First-principles data

## YCu2Ga2 [#139], constrained to the YZn2Ga2 lattice
r2SCAN results
density of states within about 0.2 eV of the Fermi level: 0.437 states/eV per atom

## Sn3Te5Se [#146]
rMS-RPBEl results
density of states within about 0.2 eV of the Fermi level: 0.547 states/eV per atom

## NbTa2W3 [#38]
HSE06 results
density of states within about 0.2 eV of the Fermi level: 0.629 states/eV per atom

## Ti2ZnGe [I4/mmm]
LDA results
density of states within about 0.2 eV of the Fermi level: 0.673 states/eV per atom
mean Fermi velocity: 3.498 10⁵ m/s

## Ti2IrN [#166]
rev-vdW-DF2 results
density of states within about 0.2 eV of the Fermi level: 0.718 states/eV per atom
mean Fermi velocity: 3.693 10⁵ m/s

## TaPd3 [#59]
r2SCAN results
density of states within about 0.2 eV of the Fermi level: 0.493 states/eV per atom

## BaPdPt2O6 [Cmmm]
r2SCAN results
density of states within about 0.2 eV of the Fermi level: 0.192 states/eV per atom

## HfAu5Al4 [#123], constrained to the HfIr5Al4 lattice
optB88-vdW results
density of states within about 0.2 eV of the Fermi level: 0.356 states/eV per atom

## YMn2Si2 [#139]
HSE06 results
density of states within about 0.2 eV of the Fermi level: 0.243 states/eV per atom
spin polarisation near the Fermi level: -28.56 %
largest spin moment on one atom: 4.068 μB
experiment: ordered moment = 2.4 μB (for Mn, 80 K, neutron powder diffraction)

## ε-titanium monoxide
HSE06 results
density of states within about 0.2 eV of the Fermi level: 0.055 states/eV per atom

## Sc4SbGaN2 [#187]
optB86b-vdW results
density of states within about 0.2 eV of the Fermi level: 0.463 states/eV per atom

## SrAuP [#187]
PBEsol results
density of states within about 0.2 eV of the Fermi level: 0.216 states/eV per atom
shear modulus (Hill average): 40.09 GPa
Young's modulus (Hill average): 101.6 GPa
elastic constant C11: 158.8 GPa
elastic constant C12: 62.70 GPa
elastic constant C13: 39.33 GPa

## CuAl4 [P-6m2]
HSEsol results
density of states within about 0.2 eV of the Fermi level: 0.333 states/eV per atom

## W2IrCuAl2 [#22]
SCAN+rVV10 results
density of states within about 0.2 eV of the Fermi level: 0.364 states/eV per atom

## AgBrCl [#11], +2% [010] uniaxial strain
rVV10 results
density of states within about 0.2 eV of the Fermi level: 0.698 states/eV per atom
energy relative to the unstrained cell: 1.263 meV/atom
uniaxial stress, positive in tension: 0.784 GPa

## IrPt2Al2 [P-3m1], at 5 GPa
r2SCAN+rVV10 results
density of states within about 0.2 eV of the Fermi level: 0.222 states/eV per atom

## MoPt2Au2 [#164], +2% [1-100] uniaxial strain
optB86b-vdW results
density of states within about 0.2 eV of the Fermi level: 0.864 states/eV per atom

## La2CuAu [#38], constrained to the La2PtAu lattice
r2SCAN results
density of states within about 0.2 eV of the Fermi level: 0.739 states/eV per atom
mean Fermi velocity: 3.723 10⁵ m/s
Drude plasma energy (mean over directions): 3.680 eV
resistivity times mean free path, ρλ (mean over directions): 17.88 10⁻¹⁶ Ω m²

## Y2Au2Ga [#65]
TM results
density of states within about 0.2 eV of the Fermi level: 0.616 states/eV per atom

## Hf2Mo3Pt [#166]
MS-B86bl results
density of states within about 0.2 eV of the Fermi level: 0.891 states/eV per atom

## LaPt2Sn2 [#139]
PBEsol results
density of states within about 0.2 eV of the Fermi level: 0.426 states/eV per atom
Drude plasma energy (mean over directions): 5.308 eV
Drude plasma energy (in the basal plane): 6.002 eV
resistivity times mean free path, ρλ (mean over directions): 13.56 10⁻¹⁶ Ω m²
resistivity times mean free path, ρλ (in the basal plane): 10.64 10⁻¹⁶ Ω m²
resistivity times mean free path, ρλ (along c): 30.07 10⁻¹⁶ Ω m²

## Zr4AuCu [#97]
r2SCAN results
density of states within about 0.2 eV of the Fermi level: 1.246 states/eV per atom

## Y2Ag2Te [#187], constrained to the Y2Cu2Te lattice
r2SCAN+SOC results
density of states within about 0.2 eV of the Fermi level: 0.504 states/eV per atom

## Sb4GaNAs4 [#82]
MVS results
density of states within about 0.2 eV of the Fermi level: 0.033 states/eV per atom